Calculated properties

1. CuBiSe2 in Pmmn, +2.4% biaxial strain in the (010) plane: PBE+D3(BJ) cell parameter a 4.039 Å, b 4.035 Å, lattice parameter c 11.52 Å, mass per unit volume 7.611 g/cc, average nearest-neighbor distance ⟨d<sub>NN</sub>⟩ 2.693 Å, minimum distance from Bi to its nearest neighbors 2.977 Å
2. trigonal W<sub>3</sub>VS<sub>4</sub>Te<sub>4</sub> in No. 156: LDA computed VBM–CBM gap 0.00 eV
3. tetragonal RbCuMnN<sub>2</sub> in No. 115: PBE density of states within about 0.2 eV of the Fermi energy 0.403 states/eV per atom, spin polarization P close to the Fermi level 86.63 %, highest spin moment of any atom 2.956 μ_B
4. tetragonal Mg<sub>2</sub>ZnO<sub>3</sub> in No. 139, +1.6% biaxial strain in the (001) plane: optB88-vdW computed direct gap E<sub>g</sub>,dir 3.140 eV
5. orthorhombic InCuO in No. 67, at 5 GPa: revPBE density of states within about 0.2 eV of the Fermi energy 0.141 states/eV per atom
6. monoclinic GeSi<sub>2</sub>O<sub>6</sub> in No. 5, -3% uniaxial strain along [100]: SCAN electron band mass 0.53 m0
7. SnSi4 in R3m: optB86b-vdW (remark: doubtful: so small a gap may close between the k-points) computed VBM–CBM gap 0.04 eV
8. wurtzite AlSb in P63mc: LDA bulk modulus K 57 GPa; vs observed: AlSb (F-43m): bulk modulus = 58.2 GPa
9. tungsten diselenide, atomically thin sheet: LAK computed direct gap E<sub>g</sub>,dir 1.628 eV
10. Mo3ReS8 in Imm2, -1.2% uniaxial strain along [100]: LDA density of states within about 0.4 eV of the Fermi energy 0.225 states/eV per atom, energy relative to the unstrained structure 1.504 meV/atom, uniaxial tensile stress (negative in compression) -2.554 GPa
11. orthorhombic MgCaO<sub>2</sub> in No. 31: PBEsol mass per unit volume 2.958 g/cc, average nearest-neighbor distance ⟨d<sub>NN</sub>⟩ 2.081 Å, cell parameter a 3.640 Å, b 6.515 Å, lattice parameter c 4.563 Å, average nearest-neighbor distance at the 4-coordinate Ca site 2.266 Å
12. Ba2ZrTiO6 in P4/mmm, at 8 GPa: PBEsol volume strain ε<sub>V</sub> -4.225 %